We ran r²SCAN on RbSr3AsSe2 [P4/mmm] (under biaxial strain of -2% in the (001) plane) and found that its average volume per atom is 35.8 Å^3/atom.
When ordered ZrSe0.25Te1.75 [P3m1] is calculated with r²SCAN, the calculated VBM–CBM gap is 0.00 eV.
When GeS [Fm-3m] is calculated with rVV10, the ΔEf is -0.39 eV atom⁻¹. In the lab, GeS (orthorhombic, Pnma) shows a formation enthalpy of -69 kJ/mol.
We ran PBE+D3(BJ) on NbW2MoSe8 [Imm2] (at 4.5 gigapascals) and found that its average volume per atom is 18.7 Å^3/atom.
When a two-dimensional structure of Zr3Cl4F2 (+1.5% in-plane uniaxial strain perpendicular to the shortest lattice vector) is calculated with GGA-PBEsol, the average nearest-neighbor distance ⟨dNN⟩ is 2.388 angstrom, the distance between the outermost atomic planes is 3.549 angstrom, the shortest Cl–neighbor distance in the first coordination shell is 2.571 angstrom, the maximum distance from Cl to its first-shell neighbors is 2.592 angstrom and the in-plane lateral strain is -0.294 %.
We ran r2SCAN+D3(BJ) on Ti2CTe2 [I4/mmm] (at 6 gigapascals) and found that its average volume per atom is 19.9 Å^3/atom.
We ran LAK on ScGaGeO [R-3m] and found that its electronic DOS in a window of about ±0.2 eV centered on the Fermi energy is 0.114 states/eV per atom.
When Co3PtPdNi [Pmm2] is calculated with PET-OMat-S (machine-learned potential) (remark: without LO-TO splitting), the highest optical phonon frequency at Γ is 241 cm^-1.
We ran Stillinger-Weber (force field) on CdZn3S3Se [P3m1] (+4.5% biaxial (0001) strain at constant perpendicular cell length) and found that its E(ε) − E(0) is 48.44 meV/atom and its mean in-plane stress (negative in compression) is 7.402 GPa.
We ran Stillinger-Weber (force field) on 15R-ZnS (uniaxial strain ε = -2.4% along [11-20]) and found that its E(ε) − E(0) is 2.892 meV/atom and its uniaxial normal stress (compression negative) is -2.230 GPa.
We ran GGA-PBE on RuMo [Pm-3m] (remark: doubtful: the cell is unstable against strain in DFT) and found that its elastic stiffness c11 is 65.69 GPa, its elastic stiffness c12 is 357.3 GPa and its elastic stiffness c44 is 80.02 GPa.
When ilmenite-type MnGeO3 [R-3] is calculated with r²SCAN, the orientationally averaged effective hole mass (harmonic average) is 2.507 m_e and the maximum local spin moment is 4.502 Bohr magnetons. As measured, MnGeO3 (R-3) has an ordered moment of 4.6 μB (for Mn, at 4.2 K, by neutron diffraction, on a powder).